First-principles data

| compound | symmetry | case | method | remark | theoretical Eg [eV] | lab value |
|---|---|---|---|---|---|---|
| TaMoIr3Co3 | Amm2 | +1.5% biaxial strain in the (010) plane | PBEsol | - | 0.00 | - |
| In2GaP3 | I-4m2 | on the lattice of In2GaAs3 | HSE06+D3(BJ) | - | 0.69 | - |
| Ta2TiVC4 | C2/m | -1.2% uniaxial strain along [010] | PBEsol | - | 0.00 | - |
| Pb2LaBiO6 | P4/mmm | - | r2SCAN | - | 0.00 | - |
| rock-salt LiCl | Fm-3m | +2% biaxial strain in the (110) plane | GW (G₀W₀@PBE) | - | 8.98 | unstrained LiCl (Fm-3m): band gap 9.5 eV (approximate, exciton absorption not clearly separated, optical absorption) |
| MgNiO2 | R-3m | - | PBE | doubtful | 1.19 | - |
| Hf2ZrCN2 | I4/mmm | - | WC | - | 0.00 | - |
| Ti3C2Cr | P6_3/mmc | - | r2SCAN | - | 0.00 | - |
| BaSrGe2O6 | P4/mmm | - | r2SCAN | - | 0.34 | - |
| NbCo2Pt | P4/mmm | - | PBEsol | - | 0.00 | - |
| HfTiGeSi3 | C2 | -0.8% biaxial strain in the (010) plane | PBE | - | 0.00 | - |
| Ba3RhTaO7 | I4mm | - | LDA | - | 0.00 | - |
| HfZr2O6 | P-3m1 | - | HSE06 | - | 5.07 | - |
| ordered Ge0.5Si0.5O2 | P321 | -2.4% biaxial strain in the (0001) plane | HSE06@PBE | - | 5.96 | - |
| Ni6TlAlN2 | P4/mmm | +1.5% biaxial strain in the (001) plane | PBEsol | - | 0.00 | - |
| Ag2PbO2 | C2/c | -3% uniaxial strain along [100] | PBE | - | 1.31 | - |
| In2GaAl3N6 | Cm | -1.2% biaxial strain in the (001) plane | PBE | - | 1.49 | - |
| MgTi2S2Se2 | C2/m | - | revPBE | - | 0.00 | - |
| InAlO3 | R32 | +2% biaxial strain in the (10-10) plane | PBE | - | 2.43 | - |
| ordered GaP0.25As0.75 | P3m1 | at 6 GPa | GW (G₀W₀@PBE) | - | 1.45 | GaP0.25As0.75 (alloy, F-43m): band gap 1.72 eV (film, photoluminescence) |
| half-Heusler TiCoSb | - | +1.2% biaxial strain in the (111) plane | GW (G₀W₀@PBE) | - | 1.34 | - |
| BaTiO3 | Pm-3m | - | HSE06 | - | 3.22 | band gap 3.41 eV (thermal gap from high-temperature equilibrium conductivity (above 600 C), conductivity minimum vs PO2) |
| KLiTe | P4/nmm | +2% biaxial strain in the (001) plane | PBEsol | - | 2.46 | - |
| FeSbS | P21/c | - | revTPSS | - | 0.72 | - |